HSE06+D3 predicts that a 2D sheet of LiInI₄O₁₂ (space group No. 2) (number of layers: 1) has a theoretical electronic band gap of 4.7 eV. Measurements on bulk LiInI4O12 (P-1) find a band gap of 4.27 eV (optical diffuse reflectance).